{"formula": "PdPtSn4", "sg": "P4/mmm", "xc": "DFT-HSE06", "compression modulus [GPa]": 101}
{"formula": "CaLaPb6", "sg": "Fm-3m", "xc": "PET-OMAD-S (machine-learned potential)", "compression modulus [GPa]": 41}
{"formula": "BiCaSbF8", "sg": "Cm, monoclinic", "xc": "PET-MAD-S 1.6+D3(BJ) (machine-learned potential)", "compression modulus [GPa]": 54}
{"formula": "MgHgZnS3", "sg": "Imm2", "xc": "DFT-PBEsol", "compression modulus [GPa]": 65}
{"formula": "Cu2Ga2Te3Se", "sg": "C2", "xc": "DFT-r2SCAN", "compression modulus [GPa]": 58}
{"formula": "GdFClI", "sg": "R3m, rhombohedral", "xc": "rVV10", "compression modulus [GPa]": 33}
{"formula": "InAu2Cu", "sg": "P4/mmm, tetragonal", "xc": "DFT-PBEsol", "compression modulus [GPa]": 137}
{"formula": "Hf3Pt2", "sg": "P-3m1", "xc": "DFT-PBEsol", "compression modulus [GPa]": 144}
{"formula": "Ni2FeTe4", "sg": "C2/m, monoclinic", "xc": "SevenNet-0 (machine-learned potential)", "compression modulus [GPa]": 74}
{"formula": "NiNb3", "sg": "Pm-3n, cubic", "xc": "HISS", "compression modulus [GPa]": 205}
{"formula": "Ca2AlTaO6", "sg": "Fm-3m", "xc": "GAM", "compression modulus [GPa]": 173}
{"formula": "Co2MgP2", "sg": "I4/mmm, tetragonal", "xc": "DFT-PBEsol", "compression modulus [GPa]": 167}
{"formula": "ZnAg2GeTe4", "sg": "I-4, tetragonal", "xc": "MACE-MPA-0 (machine-learned potential)", "compression modulus [GPa]": 36}
{"formula": "AuMg2Sr", "sg": "Cmcm, orthorhombic", "xc": "DFT-r2SCAN", "compression modulus [GPa]": 38}
{"formula": "Ru2O5", "sg": "C2/m", "xc": "DFT-PBEsol", "compression modulus [GPa]": 133}
{"formula": "A15 PtTa3", "xc": "DFT-HSE06", "compression modulus [GPa]": 245}
{"formula": "WV2Si6", "sg": "C222, orthorhombic", "xc": "DFT-PBEsol", "compression modulus [GPa]": 203}
{"formula": "Ag2LaMg", "sg": "R-3m, rhombohedral", "xc": "PET-OMAD-S (machine-learned potential)", "compression modulus [GPa]": 52}
{"formula": "Al3W3Nb2TaTi3", "sg": "Cmm2, orthorhombic", "xc": "PET-OMAD-S (machine-learned potential)", "compression modulus [GPa]": 159}
{"formula": "ordered Cd0.25Hg0.25Zn0.5O", "sg": "R3m, rhombohedral", "xc": "SevenNet-0 (machine-learned potential)", "compression modulus [GPa]": 101}
{"formula": "ZrGe3S2Se6", "sg": "Pm, monoclinic", "xc": "rVV10", "compression modulus [GPa]": 29}
{"formula": "In4CdP4S", "sg": "R3m, rhombohedral", "xc": "DFT-PBEsol", "compression modulus [GPa]": 65}
{"formula": "In2Cu2NiPdZr2", "sg": "P-4m2, tetragonal", "xc": "DFT-PBEsol", "compression modulus [GPa]": 146}
{"formula": "InCsS2", "sg": "I-4m2, tetragonal", "xc": "MACE-MPA-0 (machine-learned potential)", "compression modulus [GPa]": 27}
{"formula": "BiSr4Te2Br", "sg": "I4/mmm, tetragonal", "xc": "GAM", "compression modulus [GPa]": 25}
{"formula": "zinc-blende MgSe", "sg": "F-43m, cubic", "case": "at 0.5 GPa", "xc": "DFT-r2SCAN", "compression modulus [GPa]": 52, "observed": "MgSe (Fm-3m): bulk modulus = 62.8 GPa (powder, energy-dispersive X-ray diffraction under pressure)"}
{"formula": "ZnPd5Ti", "sg": "P4/mmm, tetragonal", "xc": "PET-OMat-S (machine-learned potential)", "compression modulus [GPa]": 135}
{"formula": "SnZr2S6", "sg": "C2/m, monoclinic", "xc": "rVV10", "compression modulus [GPa]": 36}
{"formula": "AlB2-type Zn2Sc", "xc": "MACE-MPA-0 (machine-learned potential)", "compression modulus [GPa]": 73}
{"formula": "Au6PdAl", "sg": "I4/mmm, tetragonal", "xc": "PET-OMat-S (machine-learned potential)", "compression modulus [GPa]": 133}
{"formula": "Pt5Ge", "sg": "C2/m, monoclinic", "xc": "DFT-PBEsol", "compression modulus [GPa]": 247}
{"formula": "ordered InP0.5As0.5", "sg": "P21/m, monoclinic", "xc": "GFN1-xTB (tight binding)", "compression modulus [GPa]": 26}